MgPd$_{3}$TlSb [No. 156]
functional: r²SCAN+rVV10
ΔH$_{f}$: -0.42 eV atom⁻¹

Ba$_{2}$Y$_{2}$(CN$_{2}$)$_{5}$ [No. 12]
functional: DFT-r2SCAN
area-averaged γ of the equilibrium crystal shape (ECS): 0.41 J/m2
Wulff area fraction of the main facet family: 30 %
flatness of the Wulff construction: 1.29
degree of elongation of the equilibrium particle shape: 1.61
particle sphericity from the Wulff construction: 0.83
energy of formation of a 5 nm nanocrystal: -0.847 eV atom⁻¹

CuMg$_{14}$BS$_{16}$ [No. 121]
functional: r²SCANh
theoretical band-gap energy: 2.82 eV

InVO$_{2}$ [No. 12]
functional: DFT-r2SCAN
theoretical band-gap energy: 0.00 eV

AgCuHgGeS$_{4}$ [No. 82]
functional: DFT-HSE06
theoretical band-gap energy: 1.11 eV

Ba$_{2}$Zr$_{2}$TiO$_{8}$ [No. 8], (010) face
functional: DFT-r2SCAN
ionization energy: 5.02 eV

ZnSnN$_{2}$ [No. 157]
functional: r²SCAN+rVV10
mass per unit volume: 6.57 g cm⁻³
energy relative to the most stable decomposition products: 28 meV atom⁻¹
energy of cohesion: 3.81 eV atom⁻¹

Ru$_{5}$ZnAl$_{7}$ [No. 129]
functional: DFT-r2SCAN
mean formation energy of a set of vacancies: 1.91 eV

Pd6Ge2S [P-62m]
functional: r²SCAN+rVV10
total magnetic moment per atom: 0.00 μB per atom

CdIn$_{2}$GeN$_{4}$ [No. 31], (010) face
functional: DFT-r2SCAN
surface energy σ: 1.44 J/m2

AgMgInSe3 [Cm]
functional: r²SCAN+rVV10
mass per unit volume: 4.94 g cm⁻³
energy relative to the most stable decomposition products: 24 meV atom⁻¹
energy of cohesion: 3.41 eV atom⁻¹

CoF$_{2}$ [No. 136]
functional: r²SCAN+U
largest atom-resolved magnetic moment: 2.64 μB
saturation magnetization: 0.00 T
energy of the lowest non-ferromagnetic order relative to the ferromagnetic state: -12 meV per magnetic atom
experiment: ordered moment 2.57 μB (rutile, powder, for Co, neutron diffraction)

hexagonal Mo6Ta9CsN18 [P-62m]
functional: r²SCAN+rVV10
modulus of rigidity (G): 74 GPa
E: 193 GPa

La$_{12}$Mo$_{11}$O$_{36}$ [No. 1]
functional: r²SCAN+U
theoretical direct band gap: 1.14 eV

HfB$_{2}$O$_{5}$ [No. 14]
functional: DFT-r2SCAN
B$_{0}$: 240 GPa
experiment: bulk modulus 223 GPa (single crystal, synchrotron single-crystal X-ray diffraction in a diamond anvil cell)

K$_{3}$BiO [No. 11], (20$\bar{1}$) face
functional: r²SCAN+rVV10
surface energy σ: 0.27 J/m2